DFT results

TlCdBiCl6 [P312] was studied in r²SCAN, where its mass per unit volume equals 4.215 g cm⁻³, its average nearest-neighbor distance equals 2.719 Å, its cell length a equals 6.976 Å, its c lattice constant equals 6.904 Å and its mean bond length between the Bi site and its 6 nearest neighbours equals 2.729 Å.

Within MS0, CoPt2Ni [P4/mmm] (remark: doubtful: the cell isn't fully relaxed) is found to have a volume of 13 A^3/atom.

Within EV93, BaCu2O2 [I41/amd] is found to have a theoretical min. direct gap of 1.491 eV.

Within GGA-PBEsol, Ni2In [Fd-3m] is found to have a lowest optical phonon frequency at Γ (imaginary shown as negative) of 78.00 cm-1 and an EPC constant λ of 0.448.

Within PET-OMat-S (machine-learned potential), AlB4N4P [R3m] (applied [11-20]–[1-100] shear of +1.2%) (remark: without LO-TO splitting) is found to have a highest phonon wavenumber at q = 0 (without LO–TO splitting) of 1143 cm-1.

Within AM05, PtPdNi2Si2 [P3m1] (remark: doubtful: it relaxed to a cell whose proportions differ from the given one's by over 8%) is found to have a theoretical band gap of 0.0 eV.

In experiments on unstrained As2Se3 (P21/c), the volume is 25.62 Å³/atom (diffraction). monoclinic diarsenic triselenide [P2_1/c] (uniaxial [001] strain of -2%) was studied in HSE06+D3(BJ), where its volume equals 24 A^3/atom.

Within DFT-LDA, Zn2Sn2As3Sb [C2] is found to have a volume of 26 A^3/atom.

CaCrMnP2 [I-4m2] ((100) in-plane biaxial strain of -1.5%) was studied in GGA-PBEsol, where its mean density of states in a window of roughly ±0.2 eV centred on E_F equals 0.568 states/eV per atom, its spin polarization ratio near the Fermi energy equals 1.38 %, its largest local spin magnetic moment μ_spin equals 1.606 μ_B, its E(ε) − E(0) equals 3.858 meV/atom and its mean biaxial stress (tension positive) equals -2.931 GPa.

Ga2Al2As3Sb [C2] was studied in rev-vdW-DF2, where its speed of sound (longitudinal, polycrystalline) equals 4.909 km s⁻¹, its polycrystalline transverse sound velocity equals 2.860 km s⁻¹ and its elastic-constant Debye temperature T_D equals 322.3 K.

In experiments on unstrained GaN (P63mc), the volume is 11.52 Å³/atom (diffraction). B1 gallium mononitride ((110) in-plane biaxial strain of +4.5%) was studied in HISS, where its volume equals 10 A^3/atom.

Within HSE, Na2CuAg3Cl6 [C2] is found to have a theoretical min. direct gap of 2.706 eV.